compound & space group & system & functional & remark & result & experimental value \\
\hline
silver selenide & P212121, no. 19 & - & PBEsol & - & mean atomic volume 19.1 Å³ per atom & volume = 19.86 Å³/atom (290 K, diffraction) \\
γ′-Pt3Al & - & (110) in-plane biaxial strain of -0.8% & WC & - & density of states within about 0.2 eV of the Fermi energy 0.657 states/eV per atom; average Fermi velocity 3.873 10⁵ m/s & - \\
magnesium metasilicate post-perovskite & Cmcm, no. 63 & [010], [100] shear strain component = +1.12% & HSE06 & - & calculated VBM–CBM gap 7.10 eV & unstrained MgSiO3 (enstatite, Pbca): band gap = 8.8 eV (300 K, normal-incidence specular reflectance) \\
Ga1 La2 Ni1 O6 & R-3, no. 148 & - & HISS & doubtful: the run may have ended in a false, metastable or unconverged electronic or spin state & density of states within about 0.2 eV of the Fermi energy 0.130 states/eV per atom; near-EF spin polarization 100 % & - \\
BeMg3Se4 & R3m & - & PET-OMat-S (machine-learned potential) & without LO-TO splitting & highest-frequency Γ mode without LO–TO splitting 514 cm^-1 & - \\
SbSeBr & P63mc & - & rev-vdW-DF2 & - & frequency of the lowest Γ-point optical mode (negative values denote imaginary frequencies) 21.67 cm^-1 & - \\
Au4 Rb4 S1 Se2 Te1 & Imm2, no. 44 & at p = 4 GPa & revTPSS & - & calculated VBM–CBM gap 1.76 eV & - \\
cadmium selenide & P42/mnm, no. 136 & [110], [001] shear strain component = +1.2% & r2SCAN & without LO-TO splitting & highest-frequency Γ mode without LO–TO splitting 191 cm^-1 & - \\
Au1 N1 Sr3 & Pm-3m, no. 221 & - & r2SCAN & - & mean atomic volume 27.5 Å³ per atom & - \\
Ag1 Se2 Y1 & C2/m, no. 12 & - & r2SCAN+D3(BJ)-ATM & doubtful & conduction-band effective mass 0.83 m₀ & - \\
Hf2SSeTe2 & P3m1 & - & HSE06+D3(BJ) & - & ΔHf -1.33 eV per atom & - \\
stannite-type Cu2CdSiTe4 & - & -3% [100] uniaxial strain, lateral dimensions fixed & HLE17 & - & calculated minimum direct band gap 0.951 eV & - \\
Ge1 Ru1 V1 & P-6m2, no. 187 & with the lattice vectors of NbRuGe & PBEsol+SOC & - & calculated VBM–CBM gap 0.00 eV & - \\
luzonite-type In0.25Ga0.75P & P-43m, no. 215 & - & evGW@r2SCAN & - & calculated minimum direct band gap 2.244 eV & - \\
CsNaOsO4 & I-4 & on the lattice of RbNaOsO4 & PBEsol & without LO-TO splitting & highest-frequency Γ mode without LO–TO splitting 893 cm^-1 & - \\
Ca3 Mg2 Se6 Sr1 & C2, no. 5 & - & AM05 & - & ΔHf -1.71 eV per atom & - \\
Ge2Si3 & Imm2 & - & r2SCAN & - & mean atomic volume 21.1 Å³ per atom & - \\
Te4Sb3AsCl4 & Cm & - & LDA & - & ΔHf -0.46 eV per atom & - \\
S2 Sc2 Se1 & Immm, no. 71 & - & mTASK & - & reciprocal of the direction-averaged inverse hole effective mass 0.391 m₀ & - \\
beta-MoGe2 & I4/mmm & -0.8% uniaxial strain along [001] & r2SCAN & - & calculated VBM–CBM gap 0.00 eV & unstrained MoGe2 (phase not stated): band gap = 0 eV (metallic, no gap) \\
Br1 H1 O1 Rb2 & P21/m, no. 11 & -0.5% [001] uniaxial strain & r2SCAN & - & mean atomic volume 26.4 Å³ per atom & - \\
Cu1 Hg2 In1 Se4 & I-4, no. 82 & (001) in-plane biaxial strain of +1% & vdW-DF-C09 & - & energy difference ΔE with respect to the unstrained lattice 0.186 meV/atom; direction-averaged in-plane stress σip (positive for tension) 0.371 GPa & - \\
Ag1 Sb1 Se1 & C2/m, no. 12 & - & SG4 & - & density of states within about 0.2 eV of the Fermi energy 0.252 states/eV per atom & - \\
TiGeO4 & I-4m2 & - & DSH & - & calculated VBM–CBM gap 5.14 eV & - \\
As1 F4 K1 & C2, no. 5 & +1.5% biaxial strain parallel to (001), zero out-of-plane strain & r2SCAN+D3(BJ)-ATM & - & frequency of the lowest Γ-point optical mode (negative values denote imaginary frequencies) 89.83 cm^-1; mean electronic dielectric constant ε∞ 2.128; mean long-wavelength refractive index 1.459 & - \\
TiCu2Al2 & I4/mmm & - & HSE06 & - & bulk modulus K 115 GPa & - \\
ordered Cs0.5K0.5H & R3m, no. 160 & - & MACE-MPA-0 (machine-learned potential) & - & stiffness matrix element C44 8.29 GPa; polycrystalline Poisson's ratio ν (Hill average) 0.280; longitudinal wave speed cL in a polycrystal 3.272 km/s; transverse sound velocity vt of the polycrystalline aggregate 1.809 km/s; elastic-constant Debye temperature TD 200.9 K & - \\
Pb3SnSeTe3 & P4/mmm & - & HSE06 & - & calculated minimum direct band gap 0.158 eV & - \\
europium polonide & Fm-3m, no. 225 & - & HSE06 & - & mean atomic volume 39.1 Å³ per atom & volume = 37.93 Å³/atom (diffraction) \\
CuAl2-type AgIn2 & - & at p = 2 GPa & BEEF-vdW & - & calculated VBM–CBM gap 0.00 eV & AgIn2 (C16, I4/mcm) at ambient pressure: band gap = 0 eV (a metal, no gap) \\
ZnBi2ZrO6 & R3 & - & evGW@r2SCAN & - & calculated VBM–CBM gap 4.42 eV & - \\
Fe1 Ir1 Ta1 Zn1 & F-43m, no. 216 & - & LDA & - & stiffness matrix element C44 136.8 GPa; polycrystalline Poisson's ratio ν (Hill average) 0.325; longitudinal wave speed cL in a polycrystal 5.196 km/s; transverse sound velocity vt of the polycrystalline aggregate 2.645 km/s; elastic-constant Debye temperature TD 372.2 K & - \\